Computed values

crystal & symmetry & system & method & mean atomic volume [Å³/atom] & measured \\
\hline
W2MoReS8 & Imm2 & -3.6% uniaxial strain along [100] & PBE+D3(BJ) & 17 & - \\
WNbTe₄ & No. 187 & +2% equibiaxial strain in (0001) & rev-vdW-DF2 & 27 & - \\
KTlAl2F8 & Cmmm & - & vdW-DF-cx & 14 & - \\
NiCo₂RuSi₈ & No. 12 & - & DFT-PBE & 13 & - \\
NiPdCoFe & No. 47 & - & vdW-DF-cx & 12 & - \\
CoTiSi & No. 62 & -1.5% axial strain in the [010] direction & DFT-PBE & 13 & - \\
Si₃CGe₂ & No. 156 & - & PET-OMat-S (machine-learned potential) & 18 & - \\
HfPtSe4 & P2/m & -2.4% biaxial strain in the (100) plane & PBE+D3(BJ) & 22 & - \\
ordered Ga₀.₅Al₀.₅As & No. 8 & -1.6% equibiaxial strain in (100) & GFN1-xTB (tight binding) & 22 & - \\
SnPbSSe & No. 123 & - & PET-OMat-S (machine-learned potential) & 28 & - \\
CrNaLi₂F₆ & No. 225 & - & MACE-MPA-0 (machine-learned potential) & 14 & - \\
SnZnN₂ & No. 187 & - & rev-vdW-DF2 & 15 & - \\
InGa3Sb4 & Amm2 & at 2 GPa & DFT-PBE & 30 & - \\
rock-salt HfN & No. 225 & - & SCAN & 11 & volume = 11.53 Å³/atom (diffraction) \\
GeSc2Se2Te2 & I-4m2 & -1.6% biaxial strain in the (001) plane & DFT-r2SCAN & 26 & - \\
InGaTe2 & I222 & -1% biaxial strain in the (010) plane & MACE-MPA-0 (machine-learned potential) & 31 & - \\
L12 Pd₃Ti & No. 221 & - & DFT (LDA) & 14 & volume = 13.94 Å³/atom (diffraction) \\
BiRbO₂ & No. 15 & - & PET-OMAD-S (machine-learned potential) & 21 & - \\
Co₄RuSi₁₀ & No. 12 & pressurized to 2 GPa & DFT-PBE & 13 & - \\
CuIrMo₂ & No. 25 & pressurized to 2 GPa & DFT-PBEsol & 14 & - \\
ordered AlSe₀.₅S₀.₅ & No. 187 & - & PBE+D3 & 24 & - \\
PbSnPSb & R3m & - & LAK & 36 & - \\
Co2Ni & Cm & +2% uniaxial strain along [001] & DFT-PBEsol & 10 & - \\
PtRu3GeSi3 & Pm & - & DFT-PBE & 14 & - \\
ReW₂ & No. 69 & +2% equibiaxial strain in (001) & SevenNet-l3i5 (machine-learned potential) & 16 & - \\
ZrMoIr2Si2 & Pmc21 & at 8 GPa & DFT-r2SCAN & 15 & - \\
hexagonal WN & No. 187 & +1.5% equibiaxial strain in (0001) & DFT-PBE & 11 & unstrained WN (P-6m2): volume = 10.23 Å³/atom (diffraction) \\
rutile TiO₂ & - & +1% axial strain in the [001] direction & rSCAN & 10 & unstrained TiO2 (P42/mnm): volume = 10.40 Å³/atom (diffraction) \\
Mg2ZnO3 & Immm & +3% biaxial strain in the (001) plane & CHGNet 0.3.0+D3(BJ) (machine-learned potential) & 10 & - \\
wurtzite InAs & - & - & AM05 & 28 & InAs (F-43m): volume = 27.79 Å³/atom (diffraction) \\
SnVSSe₃ & No. 6 & - & PBE+D3(BJ) & 22 & - \\
Ga₂InAs₂Sb & No. 156 & - & DFT-r2SCAN & 27 & - \\